Relaxed structures from a DFT study of Re on Ce's site in CeO2 (Fm-3m)

They can include metastable forms and reference structures, such as a clean host or a free molecule. Learned potentials proposed many of the starting structures, and made any amorphous part.

A periodic cell (Ce38O78Re, charge -1), relaxed in r2SCAN with forces of up to 0.10 eV/Å left:
117
Lattice="-8.1565 5.4377 8.1565 -8.1565 -8.1565 5.4377 8.1565 5.4377 8.1565" pbc="T T T"
Re 0.003 -0.005 0.218
O -1.173 -1.187 1.015
Ce -2.742 0.052 2.748
O 1.35 1.361 3.945
O -4.053 -4.044 4.034
O -1.353 -1.347 3.969
O -4.081 -1.322 4.087
O -4.092 1.386 4.097
O -1.385 1.39 4.128
Ce -5.387 -5.383 5.351
Ce -2.706 -2.701 5.425
Ce -5.446 0.026 5.447
Ce -0.001 0.006 5.421
Ce 2.692 2.716 5.402
Ce -2.747 2.737 5.463
O -6.985 -6.959 6.441
O 1.349 1.363 6.735
O -6.783 -4.144 6.799
O -4.057 -4.053 6.762
O -1.356 -1.351 6.788
O -6.797 -1.337 6.796
O -4.076 -1.344 6.796
O -4.082 1.375 6.828
O -1.363 1.363 6.81
O -6.8 1.492 6.804
O -4.234 4.095 6.806
O -1.438 4.089 6.801
O 1.291 4.082 6.795
O 3.959 4.075 6.786
O -9.501 -6.821 6.878
O -7.17 4.442 7.101
Ce -5.438 -2.714 8.145
Ce -0.012 2.725 8.143
Ce -8.199 -5.406 8.179
Ce -8.151 0.013 8.157
Ce -2.716 0.001 8.165
Ce -5.441 2.728 8.205
Ce 2.731 5.438 8.156
O -9.515 -4.052 9.519
O -6.803 -4.064 9.519
O -4.079 -4.102 9.493
O -4.088 -1.381 9.509
O -9.513 -1.311 9.508
O -6.796 -1.348 9.514
O -6.773 1.363 9.537
O -4.069 1.352 9.532
O -1.346 1.369 9.512
O 1.37 1.362 9.489
O -9.505 1.458 9.514
O -4.061 4.062 9.528
O -1.337 4.081 9.515
O 1.404 4.084 9.508
O 4.182 4.084 9.514
O -1.368 -1.353 9.612
O -6.808 4.111 9.581
Ce -2.724 -2.79 10.844
Ce 0.075 0.008 10.846
Ce -8.146 -2.703 10.878
Ce -10.84 0.029 10.853
Ce -5.398 -0.016 10.884
Ce -8.103 2.7 10.901
Ce -2.696 2.683 10.881
Ce 2.739 2.755 10.854
Ce -5.407 5.395 10.896
Ce 0.008 5.434 10.872
O -9.434 -1.354 12.23
O -6.706 -1.361 12.234
O -3.91 -1.371 12.237
O -12.104 -1.341 12.235
O -1.346 1.214 12.235
O -9.492 1.365 12.227
O 1.368 1.472 12.229
O -1.348 4.014 12.233
O -4.066 4.055 12.229
O 1.363 4.124 12.233
O -4.083 6.771 12.221
O -1.374 6.777 12.228
O 1.34 6.809 12.229
O -4.062 1.344 12.254
O -6.778 1.352 12.251
O -6.777 4.067 12.262
O -0.972 -1.721 12.539
Ce -10.881 -2.711 13.595
Ce -8.145 -0.001 13.598
Ce -2.708 -0.011 13.643
Ce -5.425 2.707 13.607
Ce 0.014 2.713 13.593
Ce -2.714 5.405 13.579
Ce -0.071 8.15 13.57
O -1.607 9.279 14.718
O -12.334 -1.351 14.946
O -9.559 -1.359 14.945
O -9.506 1.362 14.908
O -6.799 4.083 14.921
O -4.089 6.786 14.908
O -6.815 -1.357 14.952
O -4.092 -1.349 14.976
O -1.358 1.349 14.962
O -6.789 1.363 15.004
O -4.063 1.351 14.963
O -1.35 4.038 14.95
O -4.074 4.071 14.951
O -1.357 6.694 14.956
Ce -2.765 8.111 16.228
Ce -10.893 -0.01 16.279
Ce -5.454 0.017 16.343
Ce -8.159 2.721 16.304
Ce -2.718 2.73 16.315
Ce -5.442 5.44 16.28
O -9.511 1.358 17.567
O -6.809 4.071 17.571
O -4.081 6.799 17.63
O -4.07 1.388 17.673
O -4.079 4.101 17.667
O -6.79 1.36 17.793
Ce -5.425 2.798 19.006
O -6.538 4.328 20.151

A periodic cell (Ce19O40Re, charge +3), relaxed in HSE06 with forces of up to 0.16 eV/Å left:
60
Lattice="-2.7188 5.4377 8.1565 8.1565 5.4377 2.7188 -8.1565 5.4377 -2.7188" pbc="T T T"
O -7.097 6.448 -1.672
O -4.24 6.796 -1.332
Ce -2.813 8.057 -0.096
Re 0.013 0.056 0.019
Ce 0.002 5.438 0.004
Ce -2.717 2.766 0.092
Ce -5.405 5.328 0.058
O -0.991 9.901 0.994
O -6.817 6.84 1.216
O 1.288 3.858 1.324
O -4.085 4.044 1.339
O 3.974 4.088 1.333
O -1.322 7.033 1.302
O -3.915 9.478 1.34
O -1.381 4.261 1.446
O 1.442 6.614 1.378
O -4.101 6.748 1.439
O 1.551 9.296 1.514
Ce 2.765 5.372 2.728
Ce 0.102 8.113 2.722
Ce -5.436 8.157 2.721
Ce -2.771 10.976 2.744
Ce -0.085 2.816 2.811
Ce -2.722 5.505 2.769
O -1.389 9.523 3.9
O -1.323 6.801 4.007
O 1.44 4.125 4.105
O 1.351 6.831 4.085
O 4.034 6.762 4.08
O -6.96 9.483 4.101
O -4.158 9.564 4.059
O 1.357 9.554 4.148
O -4.068 12.264 4.07
O -4.053 6.838 4.23
O 6.698 6.998 4.223
O -1.391 12.236 4.151
O -1.325 4.085 4.258
O -9.899 9.905 4.437
Ce -2.63 8.251 5.346
Ce 0.057 5.544 5.413
Ce 2.723 8.157 5.436
Ce -5.485 10.813 5.434
Ce 0.008 10.947 5.39
Ce -2.821 13.538 5.43
O -1.247 7.003 6.659
O 4.086 9.557 6.721
O -1.337 9.703 6.711
O 1.381 12.19 6.721
O 1.41 6.764 6.796
O -4.007 9.272 6.834
O -6.701 9.519 6.823
O 1.369 9.482 6.813
O -4.15 12.026 6.787
O -1.391 12.471 6.857
O -3.758 6.416 7.133
Ce -0.001 8.207 8.066
Ce 2.685 10.768 8.093
Ce 0.093 13.5 8.253
O 3.851 9.247 9.325
O 1.527 12.231 9.49

A periodic cell (Ce19O40Re, charge +2, net moment 1 μB), relaxed in HSE06 with forces of up to 0.17 eV/Å left:
60
Lattice="-2.7188 5.4377 8.1565 8.1565 5.4377 2.7188 -8.1565 5.4377 -2.7188" pbc="T T T"
O -6.98 6.397 -1.56
O -4.19 6.833 -1.335
Ce -2.769 8.088 -0.08
Re 0.002 0.233 0.001
Ce 0.001 5.426 0.001
Ce -2.711 2.754 0.054
Ce -5.403 5.342 0.051
O -0.981 9.921 0.995
O 1.293 3.849 1.332
O -4.088 4.03 1.321
O -6.81 6.861 1.251
O -1.341 7.013 1.347
O 3.959 4.122 1.359
O -1.386 4.25 1.442
O 1.401 6.578 1.357
O -4.093 6.743 1.424
O -3.915 9.475 1.359
O 1.647 9.184 1.619
Ce 2.758 5.397 2.732
Ce 0.093 8.126 2.719
Ce -5.436 8.152 2.719
Ce -2.727 10.945 2.704
Ce -0.059 2.794 2.79
Ce -2.72 5.507 2.757
O -1.397 9.51 3.901
O 1.432 4.135 4.095
O -1.325 6.79 4.08
O 1.365 6.837 4.084
O 4.085 6.758 4.084
O 6.82 6.981 4.082
O -6.958 9.476 4.08
O -4.15 9.572 4.064
O -1.391 12.229 4.078
O -4.081 12.275 4.073
O -4.064 6.861 4.188
O 1.344 9.577 4.182
O -1.32 4.072 4.256
O -9.892 9.919 4.444
Ce -2.658 8.231 5.368
Ce 2.719 8.161 5.439
Ce -5.475 10.836 5.426
Ce 0.003 10.944 5.4
Ce -2.81 13.564 5.44
Ce 0.01 5.508 5.453
O 4.095 9.577 6.694
O -1.332 9.687 6.717
O 1.376 12.181 6.734
O 1.355 6.758 6.793
O -1.381 6.98 6.794
O -4.009 9.285 6.825
O 1.371 9.467 6.836
O -6.676 9.56 6.799
O -4.118 12.015 6.802
O -1.375 12.45 6.811
O -3.893 6.396 7
Ce -0.007 8.191 8.104
Ce 2.686 10.779 8.107
Ce 0.052 13.526 8.238
O 3.792 9.184 9.257
O 1.473 12.27 9.493

A periodic cell (Ce19O40Re, charge +1, net moment 2 μB), relaxed in HSE06 with forces of up to 0.12 eV/Å left:
60
Lattice="-2.7188 5.4377 8.1565 8.1565 5.4377 2.7188 -8.1565 5.4377 -2.7188" pbc="T T T"
O -6.983 6.533 -1.651
O -4.174 6.835 -1.318
Ce -2.76 8.116 -0.052
Ce -2.702 2.709 0.041
Ce -5.428 5.368 0.013
Ce -0.004 5.438 0.007
Re -0.075 10.909 0.138
O -1.153 9.715 1.126
O -6.792 6.843 1.228
O -4.085 4.024 1.315
O -1.339 6.916 1.321
O 1.313 3.92 1.354
O 3.991 4.125 1.373
O -1.381 4.151 1.418
O -4.088 6.745 1.432
O 1.412 6.666 1.374
O -3.972 9.465 1.373
O 1.465 9.358 1.504
Ce 2.736 5.389 2.734
Ce -2.726 5.473 2.734
Ce 0.053 8.134 2.718
Ce -5.441 8.157 2.724
Ce -2.732 10.922 2.732
Ce -0.039 2.746 2.759
O -1.373 6.755 3.992
O -1.392 9.481 3.971
O 1.424 4.116 4.085
O 1.338 6.837 4.093
O 4.062 6.753 4.076
O 6.782 6.836 4.133
O -6.938 9.472 4.075
O -4.146 9.57 4.073
O 1.351 9.56 4.148
O -1.352 12.208 4.109
O -4.034 12.285 4.07
O -1.322 4.044 4.205
O -4.094 6.853 4.201
O -9.826 9.908 4.358
Ce -2.662 8.182 5.401
Ce 2.726 8.154 5.441
Ce -5.456 10.84 5.431
Ce 0.01 10.93 5.416
Ce -0.011 5.51 5.456
Ce -2.775 13.613 5.458
O -1.13 7.115 6.559
O 4.093 9.572 6.727
O 1.356 12.193 6.723
O 1.45 6.745 6.822
O -4.053 9.32 6.824
O -6.752 9.548 6.792
O 1.376 9.477 6.832
O -1.358 9.734 6.765
O -4.116 12.065 6.792
O -1.38 12.469 6.831
O -3.775 6.479 7.029
Ce 0.004 8.182 8.104
Ce 2.716 10.815 8.146
Ce 0.013 13.599 8.208
O 3.865 9.283 9.352
O 1.493 12.279 9.486

A periodic cell (Ce19O40Re, charge -1), relaxed in HSE06:
60
Lattice="-2.7188 5.4377 8.1565 8.1565 5.4377 2.7188 -8.1565 5.4377 -2.7188" pbc="T T T"
O -4.139 4.014 -1.326
O -6.496 7.154 -1.061
Ce -2.687 2.693 -0.015
Ce -5.447 5.478 -0.019
Ce -0.001 5.46 0.001
Ce -2.71 8.154 0.013
O 1.203 9.904 1.195
O 1.357 4.301 1.346
O -4.092 6.838 1.337
O 1.335 7.023 1.344
O -1.385 9.445 1.346
O -1.361 3.969 1.353
O -4.064 4.107 1.417
O -1.368 6.715 1.419
O 4.048 6.751 1.399
O -4.1 9.557 1.357
O -6.827 6.735 1.48
Ce 0.033 2.722 2.714
Ce -2.727 5.407 2.731
Ce 2.735 5.462 2.731
Ce -5.436 8.157 2.728
Ce -0.014 8.207 2.708
Ce -2.667 10.848 2.688
O 7.125 6.602 3.929
O -4.062 6.757 4.046
O -9.524 9.451 4.041
O 1.379 9.464 3.995
O -1.398 12.284 4.005
O 1.346 4.042 4.1
O -1.375 4.136 4.067
O 1.442 6.762 4.062
O 4.219 6.833 4.101
O -4.047 9.468 4.081
O -6.788 9.568 4.093
O -1.336 9.562 4.067
O -4.139 12.195 4.085
O -1.317 6.855 4.213
Ce 2.726 8.159 5.434
Ce -5.429 10.882 5.431
Ce 0.009 10.864 5.441
Ce -2.701 13.598 5.434
Ce -0.029 5.427 5.48
Ce -2.739 8.123 5.484
O 1.366 9.568 6.736
O -6.69 12.159 6.746
O -4.12 6.808 6.762
O 1.274 6.85 6.76
O -1.367 9.405 6.793
O 4.069 9.472 6.849
O -4.099 9.554 6.797
O -1.332 12.153 6.772
O -4.027 12.298 6.822
O 1.374 12.299 6.862
O -1.521 6.607 7.12
Ce -0.024 13.646 8.145
Ce -0.001 8.148 8.183
Ce 2.714 10.899 8.168
O 1.401 9.468 9.5
O 4.16 9.615 9.601
Re 5.324 10.762 10.767

A periodic cell (Ce19O40Re, charge -1), relaxed in HSE06:
60
Lattice="-2.7188 5.4377 8.1565 8.1565 5.4377 2.7188 -8.1565 5.4377 -2.7188" pbc="T T T"
O -4.18 4.021 -1.326
O -6.443 7.198 -1.027
Ce -2.735 2.732 -0.041
Ce -5.417 5.51 0.008
Ce -0.001 5.456 0.009
Ce -2.709 8.134 0.016
O 1.182 9.959 1.133
O -1.309 9.375 1.243
O -4.07 6.835 1.326
O 4.009 6.765 1.348
O 1.32 7.045 1.35
O -4.126 9.512 1.276
O -1.351 3.908 1.381
O -4.051 4.141 1.405
O 1.36 4.322 1.397
O -1.375 6.674 1.407
O -6.793 6.725 1.475
Ce 0.066 2.734 2.746
Ce -2.717 5.395 2.742
Ce 2.745 5.479 2.734
Ce -5.429 8.163 2.731
Ce -0.021 8.168 2.749
Ce -2.674 10.847 2.691
O 7.254 6.524 3.88
O -4.11 6.712 4.012
O 4.171 6.894 4.03
O -9.574 9.438 4.049
O 1.427 9.458 3.953
O 1.334 4.046 4.121
O -1.359 4.11 4.08
O 1.438 6.752 4.081
O -4.185 9.484 4.076
O -1.243 9.525 4.082
O -6.857 9.575 4.097
O -4.184 12.253 4.11
O -1.335 12.323 4.064
O -1.273 6.77 4.155
Ce 2.728 8.17 5.428
Ce -5.439 10.891 5.412
Ce 0.01 10.863 5.438
Ce -2.693 13.576 5.414
Ce -0.019 5.411 5.455
Ce -2.747 8.127 5.493
O 1.394 9.579 6.715
O -4.203 6.732 6.834
O 1.217 6.865 6.762
O -6.672 12.174 6.759
O -1.342 12.161 6.784
O -4.016 12.325 6.823
O -1.316 9.459 6.889
O 4.087 9.475 6.855
O -4.161 9.613 6.857
O 1.353 12.31 6.85
O -1.583 6.531 7.205
Ce 2.704 10.922 8.14
Ce -0.03 13.63 8.124
Re -2.824 16.176 8.063
Ce 0.02 8.188 8.207
O 1.43 9.476 9.456
O 4.214 9.662 9.617

A periodic cell (Ce19O40Re, charge +3), relaxed in DD-RSH-CAM with forces of up to 0.15 eV/Å left:
60
Lattice="-2.7188 5.4377 8.1565 8.1565 5.4377 2.7188 -8.1565 5.4377 -2.7188" pbc="T T T"
O -7.107 6.43 -1.693
O -4.26 6.837 -1.314
Ce -2.815 8.062 -0.109
Re 0.005 0.047 0.011
Ce 0.001 5.437 0.001
Ce -2.712 2.787 0.094
Ce -5.408 5.327 0.072
O -0.981 9.912 1.008
O -6.812 6.863 1.182
O 1.276 3.811 1.318
O -4.101 4.023 1.318
O 3.971 4.128 1.339
O -1.313 7.076 1.282
O -3.884 9.456 1.343
O -1.391 4.302 1.449
O 1.443 6.571 1.387
O -4.099 6.732 1.467
O 1.572 9.263 1.542
Ce 2.78 5.367 2.73
Ce 0.101 8.085 2.72
Ce -5.437 8.154 2.719
Ce -2.786 10.983 2.742
Ce -0.1 2.812 2.817
Ce -2.732 5.515 2.779
O -1.408 9.476 3.881
O -1.335 6.753 3.996
O 1.467 4.147 4.101
O 4.005 6.744 4.071
O 1.327 6.85 4.103
O -6.992 9.456 4.093
O -4.182 9.583 4.055
O -4.043 12.286 4.055
O 6.665 7.026 4.249
O 1.347 9.574 4.168
O -1.386 12.19 4.163
O -1.308 4.039 4.275
O -4.062 6.86 4.264
O -9.898 9.916 4.438
Ce -2.619 8.251 5.344
Ce 0.07 5.548 5.414
Ce 2.721 8.16 5.437
Ce -5.497 10.798 5.422
Ce 0.012 10.954 5.378
Ce -2.819 13.525 5.438
O -1.217 7.03 6.628
O 4.093 9.576 6.701
O -1.326 9.743 6.711
O 1.382 12.167 6.695
O 1.438 6.744 6.807
O -3.994 9.236 6.844
O 1.384 9.463 6.835
O -6.696 9.562 6.819
O -4.158 11.993 6.769
O -1.402 12.514 6.872
O -3.756 6.416 7.145
Ce -0.003 8.228 8.063
Ce 2.691 10.757 8.087
Ce 0.098 13.501 8.264
O 3.851 9.239 9.322
O 1.549 12.276 9.468

A periodic cell (Ce19O40Re, charge +2, net moment 1 μB), relaxed in DD-RSH-CAM with forces of up to 0.11 eV/Å left:
60
Lattice="-2.7188 5.4377 8.1565 8.1565 5.4377 2.7188 -8.1565 5.4377 -2.7188" pbc="T T T"
O -6.984 6.387 -1.569
O -4.204 6.874 -1.313
Ce -2.772 8.095 -0.086
Re 0.002 0.215 0.001
Ce -2.715 2.761 0.048
Ce 0.001 5.425 0.001
Ce -5.408 5.341 0.053
O -0.984 9.933 1.006
O -6.798 6.895 1.23
O 1.285 3.813 1.326
O -4.1 3.998 1.305
O -1.334 7.054 1.331
O 3.961 4.168 1.361
O -1.389 4.287 1.435
O 1.402 6.546 1.37
O -4.095 6.711 1.45
O -3.9 9.44 1.361
O 1.654 9.164 1.632
Ce 2.76 5.395 2.738
Ce 0.088 8.118 2.719
Ce -5.436 8.152 2.72
Ce -2.737 10.945 2.705
Ce -0.064 2.789 2.795
Ce -2.725 5.51 2.76
O -1.409 9.457 3.895
O 1.448 4.171 4.1
O -1.34 6.737 4.065
O 4.056 6.727 4.073
O 1.334 6.87 4.106
O 6.788 7.009 4.113
O -6.973 9.441 4.078
O -4.165 9.608 4.059
O -1.377 12.175 4.093
O -4.05 12.308 4.051
O -4.075 6.895 4.209
O 1.346 9.611 4.193
O -1.308 4.019 4.261
O -9.89 9.931 4.433
Ce -2.654 8.226 5.364
Ce 2.72 8.164 5.438
Ce -5.476 10.833 5.42
Ce 0.009 10.947 5.398
Ce -2.805 13.556 5.439
Ce 0.021 5.507 5.452
O 4.092 9.612 6.684
O -1.328 9.723 6.723
O 1.378 12.149 6.709
O 1.383 6.727 6.804
O -1.349 7.007 6.764
O -4.002 9.25 6.831
O -6.678 9.606 6.797
O -4.119 11.984 6.788
O -1.382 12.492 6.827
O 1.383 9.435 6.853
O -3.889 6.387 7.01
Ce -0.003 8.198 8.111
Ce 2.691 10.778 8.105
Ce 0.055 13.532 8.244
O 3.786 9.164 9.245
O 1.487 12.312 9.471

A periodic cell (Ce19O40Re, charge -1), relaxed in DD-RSH-CAM with forces of up to 0.15 eV/Å left:
60
Lattice="-2.7188 5.4377 8.1565 8.1565 5.4377 2.7188 -8.1565 5.4377 -2.7188" pbc="T T T"
O -4.128 3.975 -1.324
O -6.646 7.008 -1.207
Ce -2.675 2.678 0.005
Ce -5.444 5.462 -0.021
Ce 0.004 5.455 0.007
Ce -2.694 8.18 0.006
O -4.089 6.903 1.337
O 1.35 6.959 1.348
O 1.269 9.728 1.269
O -1.34 3.966 1.359
O -4.055 4.173 1.421
O 1.368 4.25 1.361
O -6.813 6.698 1.43
O -1.359 6.694 1.389
O 4.072 6.694 1.405
O -1.378 9.431 1.365
O -4.087 9.618 1.355
Ce 0.024 2.706 2.709
Ce -2.725 5.432 2.728
Ce 2.727 5.451 2.738
Ce -5.435 8.16 2.73
Ce 0.01 8.217 2.692
Ce -2.662 10.881 2.69
O 6.93 6.638 3.989
O 1.398 9.425 4.019
O -1.386 12.352 4.027
O 1.35 3.983 4.094
O -1.382 4.198 4.081
O -4.059 6.702 4.054
O 1.425 6.714 4.076
O 4.163 6.895 4.114
O -9.508 9.431 4.059
O -4.059 9.415 4.083
O -6.783 9.626 4.097
O -1.317 9.63 4.072
O -4.121 12.147 4.094
O -1.322 6.913 4.158
Ce 2.73 8.161 5.44
Ce -5.427 10.88 5.436
Ce 0.012 10.879 5.442
Ce -0.041 5.456 5.482
Ce -2.721 8.117 5.473
Ce -2.711 13.629 5.462
O 1.363 9.623 6.744
O -4.112 6.869 6.759
O 1.301 6.906 6.775
O -1.372 9.399 6.807
O -4.086 9.609 6.807
O -6.736 12.129 6.769
O -1.345 12.129 6.784
O -4.044 12.339 6.819
O 1.381 12.348 6.847
O -1.448 6.637 6.932
O 4.062 9.423 6.853
Re -2.772 16.234 8.105
Ce -0.017 8.131 8.175
Ce 2.734 10.893 8.184
Ce -0.021 13.646 8.162
O 1.406 9.413 9.492
O 4.143 9.642 9.585

A periodic cell (Ce19O40Re, charge +1, net moment 2 μB), relaxed in HSE06 with forces of up to 0.12 eV/Å left:
60
Lattice="-2.7188 5.4377 8.1565 8.1565 5.4377 2.7188 -8.1565 5.4377 -2.7188" pbc="T T T"
O -6.962 6.491 -1.617
O -4.172 6.85 -1.325
Ce -2.757 8.109 -0.057
Ce -2.711 2.724 0.027
Ce -5.423 5.364 0.022
Ce -0.005 5.429 0.007
Re -0.091 0.117 0.098
O -1.09 9.746 1.084
O -6.796 6.862 1.246
O 1.306 3.891 1.348
O -4.093 4.013 1.314
O -1.349 6.936 1.335
O 3.98 4.146 1.375
O -1.384 4.169 1.422
O 1.394 6.625 1.365
O -4.092 6.731 1.421
O -3.958 9.456 1.373
O 1.557 9.267 1.58
Ce 2.733 5.401 2.735
Ce -2.724 5.476 2.733
Ce 0.063 8.121 2.725
Ce -5.441 8.158 2.72
Ce -2.731 10.922 2.726
Ce -0.036 2.753 2.76
O -1.363 6.745 4.024
O -1.392 9.481 3.951
O 1.421 4.131 4.087
O 4.074 6.744 4.083
O 1.345 6.848 4.103
O 6.806 6.854 4.086
O -6.933 9.462 4.075
O -4.142 9.591 4.068
O -1.361 12.205 4.085
O -4.042 12.299 4.073
O -1.319 4.041 4.219
O -4.089 6.877 4.174
O 1.347 9.583 4.172
O -9.84 9.886 4.385
Ce -2.662 8.193 5.391
Ce 2.725 8.158 5.448
Ce -5.452 10.853 5.434
Ce 0.004 10.928 5.417
Ce -0.019 5.5 5.476
Ce -2.775 13.615 5.466
O -1.19 7.079 6.618
O 4.093 9.594 6.72
O 1.362 12.179 6.73
O 1.419 6.736 6.819
O -4.036 9.317 6.82
O 1.378 9.466 6.84
O -6.721 9.575 6.79
O -1.355 9.723 6.757
O -4.106 12.057 6.803
O -1.373 12.459 6.819
O -3.824 6.485 6.974
Ce 0.004 8.182 8.109
Ce 2.704 10.819 8.132
Ce 0.008 13.591 8.214
O 3.826 9.256 9.311
O 1.471 12.293 9.487

A periodic cell (Ce19O40Re, charge -1), relaxed in HSE06 with forces of up to 0.12 eV/Å left:
60
Lattice="-2.7188 5.4377 8.1565 8.1565 5.4377 2.7188 -8.1565 5.4377 -2.7188" pbc="T T T"
O -4.126 4.033 -1.331
O -6.544 7.096 -1.105
Ce -2.677 2.679 -0.005
Ce -5.442 5.479 -0.018
Ce 0.006 5.451 0.003
Ce -2.707 8.162 0.006
O 1.216 9.832 1.212
O 1.363 4.262 1.349
O -4.088 6.836 1.339
O 1.339 6.984 1.35
O -1.371 9.463 1.326
O -1.348 3.984 1.357
O -4.057 4.104 1.408
O -1.361 6.73 1.402
O 4.056 6.761 1.399
O -4.086 9.557 1.359
O -6.817 6.753 1.467
Ce 0.038 2.718 2.716
Ce -2.723 5.411 2.724
Ce 2.723 5.47 2.736
Ce -5.432 8.164 2.734
Ce -0.007 8.215 2.699
Ce -2.661 10.865 2.68
O 7.065 6.621 3.938
O 1.377 9.485 4.002
O -1.385 12.278 4.017
O 1.355 4.049 4.095
O -1.372 4.131 4.079
O -4.059 6.76 4.055
O 1.425 6.781 4.069
O 4.194 6.831 4.098
O -9.546 9.465 4.061
O -4.054 9.473 4.09
O -6.802 9.565 4.096
O -1.335 9.565 4.06
O -4.126 12.204 4.081
O -1.327 6.844 4.19
Ce 2.725 8.166 5.435
Ce -5.421 10.881 5.431
Ce 0.014 10.871 5.447
Ce -2.707 13.6 5.437
Ce -0.04 5.44 5.486
Ce -2.726 8.114 5.486
O 1.362 9.564 6.749
O -4.106 6.793 6.768
O 1.287 6.845 6.775
O -1.363 9.42 6.795
O -4.09 9.539 6.806
O 4.071 9.482 6.845
O -6.701 12.173 6.757
O -1.337 12.17 6.78
O -4.031 12.281 6.821
O 1.373 12.296 6.859
O -1.504 6.62 7.062
Ce -0.006 8.143 8.188
Ce 2.716 10.898 8.173
Ce -0.031 13.653 8.16
O 1.387 9.48 9.504
O 4.149 9.601 9.591
Re 5.329 10.751 10.768

A periodic cell (Ce19O40Re, charge -1), relaxed in HSE06 with forces of up to 0.12 eV/Å left:
60
Lattice="-2.7188 5.4377 8.1565 8.1565 5.4377 2.7188 -8.1565 5.4377 -2.7188" pbc="T T T"
O -4.212 4.067 -1.375
O -6.443 7.201 -1.031
Ce -2.706 2.711 -0.018
Ce -5.414 5.504 0.004
Ce -0.001 5.457 0.016
Ce -2.708 8.145 0.027
O 1.174 9.966 1.14
O 1.406 4.324 1.343
O -4.071 6.832 1.324
O -1.311 9.402 1.256
O -4.133 9.496 1.297
O -1.287 4.008 1.43
O 1.326 7.057 1.351
O -4.103 4.163 1.462
O -6.797 6.727 1.47
O -1.373 6.713 1.452
Ce 0.072 2.753 2.741
Ce -2.728 5.397 2.747
Ce 2.736 5.486 2.737
Ce -5.433 8.152 2.713
Ce -0.038 8.17 2.744
Ce -2.698 10.849 2.697
O 7.258 6.54 3.827
O -4.088 6.752 4.01
O 1.38 9.462 3.953
O -1.334 12.327 4.044
O -1.365 4.128 4.111
O 1.33 4.05 4.094
O 1.338 6.754 4.071
O 4.032 6.834 4.098
O -9.566 9.425 4.071
O -4.119 9.425 4.115
O -1.316 9.498 4.119
O -6.823 9.57 4.068
O -1.368 6.824 4.246
O -4.17 12.234 4.152
Ce 2.711 8.157 5.425
Ce -5.436 10.889 5.431
Ce 0.006 10.858 5.425
Ce -2.693 13.572 5.421
Ce -0.03 5.418 5.475
Ce -2.766 8.146 5.471
O -4.06 6.744 6.683
O 1.365 9.579 6.721
O 1.24 6.854 6.767
O -1.361 9.365 6.82
O -4.059 9.62 6.777
O -1.33 12.123 6.777
O -6.664 12.182 6.762
O 1.368 12.305 6.829
O 4.075 9.472 6.88
O -4.01 12.332 6.86
O -1.539 6.529 7.182
Re -2.796 16.176 8.048
Ce 2.71 10.915 8.133
Ce -0.002 13.62 8.13
Ce 0.03 8.181 8.209
O 1.457 9.46 9.463
O 1.294 12.152 9.474
O 4.221 9.666 9.628

A periodic cell (Ce19O40Re, charge +1, atomic moments summing to 1.9 μB), relaxed in r2SCAN with forces of up to 0.16 eV/Å left:
60
Lattice="-2.7188 5.4377 8.1565 8.1565 5.4377 2.7188 -8.1565 5.4377 -2.7188" pbc="T T T"
O -6.989 6.548 -1.647
O -4.043 4.082 -1.347
O -4.175 6.807 -1.337
Ce -2.765 8.109 -0.05
Ce -2.7 2.704 0.044
Ce -5.432 5.38 0.015
Ce -0.004 5.437 0.01
Re -0.055 10.9 0.134
O -1.151 9.713 1.11
O -4.074 4.043 1.333
O -6.801 6.829 1.252
O -1.347 6.896 1.333
O 1.325 3.954 1.356
O -1.376 4.131 1.413
O 4.005 4.105 1.362
O 1.409 6.701 1.369
O -4.089 6.756 1.415
O -3.988 9.481 1.366
O 1.433 9.404 1.467
Ce 2.741 5.409 2.732
Ce -2.723 5.46 2.739
Ce 0.051 8.14 2.719
Ce -5.441 8.157 2.723
Ce -2.734 10.917 2.73
Ce -0.037 2.751 2.758
O -1.358 6.778 4.008
O -1.373 9.509 3.972
O 1.408 4.106 4.083
O 1.356 6.821 4.085
O 4.077 6.775 4.085
O 6.8 6.818 4.127
O -6.914 9.484 4.085
O 1.361 9.541 4.126
O -4.13 9.556 4.072
O -1.369 12.233 4.102
O -4.057 12.262 4.085
O -1.333 4.067 4.194
O -4.085 6.838 4.179
O -9.834 9.894 4.36
Ce -2.664 8.191 5.398
Ce 2.727 8.156 5.442
Ce -5.46 10.844 5.439
Ce 0.005 10.92 5.413
Ce 0.001 5.499 5.45
Ce -2.776 13.608 5.454
O -1.164 7.067 6.591
O 4.088 9.55 6.744
O 1.355 12.209 6.746
O 1.429 6.764 6.812
O -4.058 9.35 6.819
O 1.365 9.499 6.808
O -1.362 9.693 6.763
O -4.113 12.094 6.798
O -1.373 12.426 6.823
O -3.762 6.479 7.035
Ce 0.007 8.184 8.1
Ce 2.718 10.823 8.143
Ce 0.018 13.587 8.208
O 3.882 9.31 9.373
O 1.48 12.253 9.5
